Computed values

- AlIn5As6 (space group No. 1), Ge(As) (site 4 of 6), 1-in-12 replacement: DFT (r2SCAN) lattice parameter a 4.224 Å, lattice constant b 7.457 Å, cell length c 11.31 Å, mean dopant-site bond length (CN = 4) 2.584 Å, relative change in volume per atom 0.206 %
- blue gold (In2Au): DFT (PBEsol) V/N 23.1 Å^3/atom [expt.: volume = 22.91 Å³/atom (diffraction)]